| formula | symmetry | case | observed | functional | V/N [A^3/atom] |
|---|---|---|---|---|---|
| BiIn4Au5 | P3m1, No. 156 | - | - | PET-OMAD-S (machine-learned potential) | 22.6 |
| AuGa4Sb | R-3m | - | - | PBEsol | 21.6 |
| In3Pt2 | P-3m1, No. 164 | - | - | HSE12s | 20.0 |
| hexagonal WC | P-6m2, No. 187 | +1.5% uniaxial deformation along [11-20] | unstrained WC (P-6m2): volume 10.38 Å³/atom (diffraction) | SOGGA | 10.3 |
| Be4NaAs3 | P4/mmm, No. 123 | - | - | HSE06 | 16.3 |
| Sc2TiZnN | P4/mmm | -1.5% uniaxial strain along [001] | - | MS-B86bl | 15.9 |
| ZrHf | P-6m2, No. 187 | - | - | rSCAN | 22.8 |
| Al3Y3AgCuZn | P-6 | - | - | PET-OMat-S (machine-learned potential) | 20.3 |
| HfZrCu2Ga2 | P-6m2 | +0.5% uniaxial strain along [0001] | - | PBEsol | 15.9 |
| Ag2HfSO6 | R3 | - | - | TPSS | 12.5 |
| Mo3W2Nb3 | Immm, No. 71 | +1% isotropic strain within the (001) plane | - | PET-OMat-S (machine-learned potential) | 16.9 |
| W2Se3Te | P3m1 | - | - | r2SCAN+rVV10 | 21.9 |
| HgPb5Se6 | C2/m, No. 12 | - | - | HSE06 | 28.5 |
| InPtTi6 | Pm-3, No. 200 | under 1.5 GPa | - | MACE-MPA-0 (machine-learned potential) | 16.5 |
| Al2Y3Mg | P4/mmm, No. 123 | - | - | PET-MAD-S 1.6 (machine-learned potential) | 24.8 |
| Al2Ca2S5 | P-3m1, No. 164 | - | - | PET-MAD-S 1.6+D3(BJ) (machine-learned potential) | 22.2 |